First-principles data

LDA run on GaAlN2 (space group P3m1), (11-20) surface, 9.5 Å film finished: theoretical lowest direct band-gap energy E_dir = 2.241 eV
r2SCAN+rVV10 run on HfTi2N3 (110) (space group No. 139), 6.5 Å film finished: WF = 2.54 eV
GGA-PBE run on Nb3CN2 (space group No. 187), neutral boron interstitial (B_i), 24-atom cell finished: largest displacement of a host atom = 0.065 Å
HSE06@PBE run on ordered MoS1.5Se0.5 (space group No. 11) finished: theoretical band-gap energy = 1.18 eV [experimental value: MoS1.5Se0.5 (alloy, P63/mmc): optical gap 1.79 eV (1 layer, photoluminescence)]
GGA-PBE run on ordered Cd0.5Zn0.5S0.5Se0.5 (11-20) (space group No. 156), 6.1 Å film finished: ionization potential = 5.93 eV
GGA-PBEsol run on ordered Ba0.5Sr0.5ZrO3 (space group No. 121), tantalum dopant on a zirconium site (TaZr), 1 in 8 finished: ΔE_sub = 2.16 eV
GGA-PBE run on zinc-blende BeSe (space group F-43m) finished: cell parameter a = 5.178 Å, density = 4.210 g/cm³, average distance from each atom to its closest neighbor = 2.242 Å, average distance between Se and its 4 nearest neighbours = 2.242 Å [experimental value: a = 5.13 Å (sphalerite), density 4.315 g/cm³ (sphalerite)]
rev-vdW-DF2 run on Ti3MoSe4Te4 (space group No. 156), bismuth dopant on a tellurium site (BiTe) (site 1 of 4), 6.25% Bi finished: DOS near E_F (about ±0.4 eV) = 0.560 states/eV per atom
GGA-PBEsol run on tin carbide (space group No. 160), gallium dopant on a tin site (GaSn) (site 5 of 7), 4.76% Ga finished: cell parameter a = 3.546 Å, unit-cell edge length c = 60.77 Å, avg. dopant–NN distance (4 neighbors) = 2.069 Å, volumetric strain based on volume per atom = -1.091 %
r2SCAN+rVV10 run on TiMoS2Se2 (space group P3m1) finished: DOS near E_F (about ±0.4 eV) = 0.265 states/eV per atom
PET-OMat-S (machine-learned potential) run on Fe2GaN3 (space group No. 44) finished: ΔH_f = -0.07 eV atom⁻¹
GGA-PBEsol run on SbAsO4, Cl substituting for O (site 3 of 3) in a sheet, 1 in 16 finished: net spin magnetic moment per cell = 1 μB, maximum local spin moment = 0.234 μB
PET-OMAD-S (machine-learned potential) run on Sn2GeSi (space group R3m) (remark: without LO-TO splitting) finished: highest Γ-point phonon frequency = 354 cm⁻¹
LDA run on MnCoSi (space group No. 62) finished: theoretical band-gap energy = 0.00 eV
HSE run on WMoS2Te2 (space group P-6m2), P substituting for S, under -1.6% of biaxial strain in the (0001) plane (on the ordered crystal's own axes), 1 in 8 finished: theoretical gap between the highest occupied and lowest unoccupied levels = 0.000 eV
MACE-MPA-0+D3(BJ) (machine-learned potential) run on ordered BiSbS1.5Te1.5 (space group No. 8), neutral tellurium on the antimony site (TeSb) (site 1 of 2), 30-atom cell, from the pure elements finished: formation enthalpy = 0.83 eV
MACE-MPA-0 (machine-learned potential) run on Ti3C2Ge (space group P63/mmc), As substituting for Ge, 1 in 8 finished: ΔE_sub = -0.28 eV
GGA-PBEsol run on ordered Hf0.5Zr0.5Se2 (space group No. 12), two-dimensional crystal, 1 layer finished: ionization potential = 5.50 eV
LDA run on ordered Ga0.75Al0.25P0.75Sb0.25 (space group No. 25) finished: hole conductivity effective mass (directional harmonic mean) = 0.173 m_e
HSE06+D3(BJ) run on MgZn5S4Te2 (space group No. 156), nitrogen dopant on a sulfur site (NS) (site 1 of 4), 25% N (remark: doubtful: the moment doesn't fit the electron count, so bands are partly filled on this k-mesh) finished: theoretical gap between the highest occupied and lowest unoccupied levels = 0.000 eV, net spin magnetic moment per cell = 0.750 μB, maximum local spin moment = 0.466 μB
GGA-PBEsol run on In4GaP3Sb2 (space group R3m), (11-20) surface, 4.3 Å film finished: electron affinity = 3.71 eV
r²SCAN run on ScBC (space group No. 194) finished: ΔH_f = -0.69 eV atom⁻¹
PET-OMat-S (machine-learned potential) run on Ti2Co3Al3 (space group No. 160) finished: lowest ω_opt(Γ) (< 0 if imaginary) = 35.60 cm⁻¹
GGA-PBE run on ordered GaAs0.2Sb0.8 (space group No. 119) finished: mean atomic volume = 28.7 Å3/atom
MACE-MPA-0 (machine-learned potential) run on InGa3Al2N6 (space group No. 146), neutral vacant nitrogen site (VN) (site 1 of 4), 24-atom cell, from the pure elements finished: formation enthalpy = 3.59 eV
SCAN run on SrPd2Ge2 (space group No. 139), lanthanum dopant on a strontium site (LaSr), 1 in 5 finished: DOS near E_F (about ±0.4 eV) = 0.530 states/eV per atom
PET-MAD-S 1.6 (machine-learned potential) run on ordered Mg0.5Zn0.25Hg0.25S0.25Te0.75 (space group No. 25) finished: bulk elastic modulus = 42 GPa
r²SCAN run on Sn3SSeTe (space group No. 156), neutral interstitial selenium (Se_i), 24-atom cell finished: largest displacement of a host atom = 1.227 Å
PBE0 run on ordered Ge0.25Si0.75C (space group No. 156), indium dopant on a silicon site (InSi) (site 2 of 3), 16.7% In finished: theoretical maximum gap around the Fermi energy = 1.014 eV, theoretical gap between the highest occupied and lowest unoccupied levels = 0.000 eV
LAK run on zinc-blende TiC (space group F-43m), (110) surface, 5.0 Å film finished: ionization potential = 3.54 eV
GGA-PBE run on PtNi3Si4 (space group Pm), under -1.2% of biaxial strain in the (010) plane (on the ordered crystal's own axes) finished: DOS near E_F (about ±0.4 eV) = 0.288 states/eV per atom
LDA run on trigonal lithium niobate (11-20), 10.3 Å film (remark: doubtful: it includes the strain energy of another functional's geometry) finished: surface formation energy = 1.32 J/m2